crystal	symmetry	case	functional	remark	result	experiment
Ba3SrZn2O6	C2, No. 5	-	DFT (PBEsol)	doubtful	hole effective mass (harmonic mean over directions) 1.527 m_0	-
Li2Ga2S3Te	C2, No. 5	-	SevenNet-0 (machine-learned potential)	-	bulk modulus B 35 GPa	-
Ca2I3Br	P-3m1	-	r2SCAN meta-GGA	-	hole effective mass (harmonic mean over directions) 0.749 m_0	-
In3Ga4AlAs8	Pm, No. 6	-	PET-OMAD-S (machine-learned potential)	-	ΔH_f -0.26 eV atom⁻¹	-
beta-PbO	Pbcm, No. 57	+2% uniaxial deformation along [010]	DFT-LDA	-	median optical excitation energy 4.689 eV	-
Zr6IrSb2	P-62m, No. 189	biaxial ε_∥ = +1.2%, (0001) plane	r2SCAN meta-GGA	-	lattice parameter a 7.970 Å; cell length c 3.628 Å; density ρ 8.179 g/cc; average nearest-neighbor distance 2.878 Å; d_min(Ir–first shell) 2.690 Å; longest Ir–X distance (X = first-shell neighbor) 2.690 Å	-
Zr2Nb2CN	P3m1, No. 156	-	r2SCAN meta-GGA	-	electronic density of states near the Fermi level (within about 0.2 eV) 0.628 states/eV per atom	-
TiNiGe	P-62m, No. 189	biaxial ε_∥ = -0.8%, (10-10) plane	revTPSS	-	electronic density of states near the Fermi level (within about 0.2 eV) 0.627 states/eV per atom	-
Si4CGe3	P3m1	-	MS1	-	cell volume per atom 18.4 Å³ per atom	-
AlB2-type HfB2	P6/mmm	+3% uniaxial strain along [0001]	DFT-LDA	-	lowest optical phonon frequency at Γ (imaginary shown as negative) 435.6 cm⁻¹	-
Hf4GaGeB2	P-6m2, No. 187	-	HSE06 hybrid DFT	-	ΔH_f -0.58 eV atom⁻¹	-
Ti4RuFe3	I4/mmm, No. 139	-	r2SCAN meta-GGA	-	cell volume per atom 13.2 Å³ per atom	-
Ge2Te5	C2/m, No. 12	-	LAK	doubtful: it includes the strain energy of another functional's geometry	ΔH_f 0.08 eV atom⁻¹	-
CaAuP	I-4m2, No. 119	-	AM05+U+SOC	-	electronic density of states near the Fermi level (within about 0.2 eV) 0.264 states/eV per atom	-
CdSnSSe	P63mc, No. 186	-	r2SCAN+rVV10	-	cell volume per atom 29.1 Å³ per atom	-
RuSb	Pnma, No. 62	-	vdW-DF2	-	cell volume per atom 21.0 Å³ per atom	volume = 18.15 Å³/atom (diffraction)
Na2Cd2AsP	P-4m2, No. 115	-	r2SCAN meta-GGA	-	ΔH_f -0.45 eV atom⁻¹	-
Mn3CuPtNi7	Pmmm, No. 47	-	BEEF-vdW	-	ΔH_f -0.15 eV atom⁻¹	-
SbGaO3	Pm-3m, No. 221	-	mBEEF	doubtful	hole effective mass (harmonic mean over directions) 1.523 m_0	-
RhCu5	Cmmm, No. 65	-	PET-OMat-S (machine-learned potential)	-	cell volume per atom 12.3 Å³ per atom	-
HfWO5	C2/m, No. 12	ordering with Cm symmetry, 86% of pairs unlike	LAK	doubtful	effective mass of electrons 0.54 m_0	-
SnTe	P63/mmc, No. 194	initialized in the wurtzite phase	r2SCAN meta-GGA	-	cell volume per atom 40.4 Å³ per atom	SnTe (Fm-3m): volume = 31.55 Å³/atom (diffraction)
MgCr3VS8	R3m, No. 160	-	DFT (PBEsol)	-	cell volume per atom 17.9 Å³ per atom	-
Pb7S5Se2	C2/m	-1.5% biaxial strain in the (001) plane	PET-MAD-S 1.6 (machine-learned potential)	-	cell volume per atom 27.1 Å³ per atom	-
Ta4IrMg3	Pmmm, No. 47	-	SevenNet-0 (machine-learned potential)	without LO-TO splitting	highest Γ-point phonon frequency 272 cm⁻¹	-
Sc2FeAl4Si2	I4/mmm	-	r2SCAN meta-GGA	-	bulk modulus B 106 GPa	-
Co3PtCu	R3m, No. 160	pressurized to 10 GPa	EV93	-	theoretical bandgap energy 0.00 eV	-
SrPtPb	P-6m2, No. 187	-	MACE-MPA-0 (machine-learned potential)	-	ΔH_f -0.60 eV atom⁻¹	-
LiH3NCl	P21, No. 4	-	HSE06+D3	-	Cl-site bond length averaged over the 7 nearest neighbours 2.621 Å	-
CdZn3PbO6	R3m	-	DFT (PBEsol)	-	cell volume per atom 13.1 Å³ per atom	-
GaAl5SbAs5	Pmm2, No. 25	shear strain of +4.5% between the [100] and [010] directions	r2SCAN+rVV10	-	hole effective mass (harmonic mean over directions) 0.260 m_0	-
Cd2Hg3S5	R3m, No. 160	-2.4% uniaxial deformation along [1-100]	HSE06 hybrid DFT	-	lattice parameter a 4.122 Å; cell length c 51.45 Å; density ρ 6.382 g/cc; average nearest-neighbor distance 2.552 Å; d_min(Hg–first shell) 2.559 Å; longest Hg–X distance (X = first-shell neighbor) 2.563 Å	-